{"compound": "Cr3Si-type PtV3", "method": "MACE-MPA-0 (machine-learned potential)", "volume [Å³/atom]": 13.9, "expt.": "volume 13.89 Å³/atom (diffraction)"}
{"compound": "ScAl3B2N6", "space_group": "P3m1", "system": "at 10 GPa", "method": "PET-OMat-S (machine-learned potential)", "volume [Å³/atom]": 9.3}